First-principles data

r2SCAN meta-GGA predicts that rhombohedral Mg4STe3 (R3m, No. 160) has a hole eff. mass (directional harmonic avg.) of 0.526 m_e. HSE06 hybrid DFT gives GaAl2N3 (P63mc) a computed electronic band gap of 4.58 eV. Experimentally, GaAl2N3 (alloy, P63mc) has a band gap of 4.87 eV (film, optical transmittance and reflectance). DFT (PBEsol) predicts that LaYO2 (R-3m) (remark: without LO-TO splitting) has a top zone-centre optical mode of 565 cm^-1. r2SCAN meta-GGA predicts that tetragonal Fe2RuZn3 (P4/mmm, No. 123) has a formation energy of 0.08 eV per atom.